DFT results

compound	symmetry	case	functional	remark	theoretical band gap [eV]	experimental value
MgCd2ZnSe4	Pm	-	DFT-HSE06	-	2.1	-
NbCoRuSi2	I-4m2	on the lattice of NbCoNiSi2	DFT-r2SCAN	-	0.0	-
alpha-sodium tetrahydridoborate	F-43m	-	DFT-HSE06	-	7.9	-
MgTiRhIn	F-43m	-	TM	-	0.6	-
Mg2Cd3Se5	I-4m2	+0.5% biaxial strain parallel to (001)	optB86b-vdW	-	1.2	-
SrGe4Se2S3	Immm	-	DFT-PBEsol	-	0.4	-
NaCd2InSe4	I-42m	-	DFT-HSE06	-	1.9	-
Ca2SnTe3	Immm	-1% [010] uniaxial strain	DFT-HSE06	-	1.5	-
K3NaN4F2	Cm	-	DFT-PBEsol	-	0.0	-
CaSrF2	C2/m	-	DFT-r2SCAN	-	0.0	-
MgCd2Zn3Se6	P3m1	-	DFT-PBEsol	-	0.8	-
Ba2ZrSnO6	Fm-3m	-	DFT-HSE06	-	5.9	BaZr0.5Sn0.5O3 (alloy, Pm-3m): band gap 4.2 eV (UV-vis diffuse reflectance at room temperature)
MgAgS2O6	C2/m	-	rMS-RPBEl	-	0.0	-
CuInAg	P21/m	-	HSEsol	-	0.0	-
zinc monosulfide	P63mc	+0.5% [1-100] uniaxial strain	CAM-B3LYP	-	6.0	unstrained ZnS (β, F-43m): band gap 3.6 eV (0 K)
HfNiBi	F-43m	-	DFT-HSE06	-	0.0	-
MnGaAl	P42/mmc	-	HSE12s	-	0.0	-
zincblende beryllium monosulfide	F-43m	+2% biaxial strain parallel to (110)	GW (G0W0 from PBEsol)	-	4.3	unstrained BeS (F-43m): band gap 5.5 eV
9R-barium metasilicate	-	-3% [1-100] uniaxial strain	M05-2X	-	9.3	-
MgZrNi2	Fm-3m	[001], [110] shear strain component = +2.25%	r2SCAN+rVV10	-	0.0	-
BaAg2HfSeS3	P1	-	AM05	-	1.1	-
AgLi2PS4	I-42m	[100], [001] shear strain component = +6.75%	M06-2X	-	5.6	-
TiGe3C4	R3m	on the lattice of TiSi3C4	SCAN+rVV10	-	1.1	-
cadmium diarsenide	I4122	-	r2SCANh	-	1.1	band gap 1.0 eV (approximate value, crystalline)
tetragonal barium dioxide	I4/mmm	-1.5% biaxial strain parallel to (110)	DFT-HSE06	-	3.8	-
SrCaPb2TeSe2S	Pm	-	HSEsol	-	2.0	-
Mn4GaC	I422	-	DFT-HSE06	not the ground state; doubtful	0.0	-
NaMoTl2F6	Fm-3m	+1% biaxial strain in the (111) plane	DFT-HSE06	-	2.7	-
ScSbSe3	P21/m	-2% uniaxial strain along [100]	HSE06+D3(BJ)	-	1.0	-
arsenopyrite-type FeAsSe	-	-	DFT-r2SCAN	-	0.6	band gap 0.6 eV (Arrhenius slope of resistivity)
CaFe2Si2	I4/mmm	+2% uniaxial strain along [100]	HSE12	-	0.0	-
Al2B2P3As	P3m1	-	HSEsol	-	0.6	-